| Formula | Space group | Case | Functional | Remark | Result | observed |
|---|---|---|---|---|---|---|
| lead zirconium oxide (PbZrO<sub>3</sub>) | Amm2, No. 38 | (001) in-plane biaxial strain of -1% | PET-MAD-S 1.6 (machine-learned potential) | - | atomic volume 14.5 Å3/atom | unstrained PbZrO3 (Amm2): volume = 14.36 Å³/atom (diffraction) |
| La-Au-Ga-Al compound LaAu<sub>3</sub>GaAl | P2/m, No. 10 | - | r2SCAN | - | average DOS within approximately ±0.2 eV of the Fermi level 0.418 states/eV per atom | - |
| titanium zirconium selenide (TiZrSe<sub>4</sub>) | P-6m2, No. 187 | - | LDA | doubtful | average DOS within approximately ±0.2 eV of the Fermi level 0.372 states/eV per atom | - |
| barium tin titanium oxide (Ba<sub>3</sub>SnTi<sub>2</sub>O<sub>9</sub>) | P4/mmm, No. 123 | (100) in-plane biaxial strain of +0.5% | PBE0+D3(BJ)-ATM | - | theoretical direct gap E<sub>g</sub>,dir 4.079 eV | - |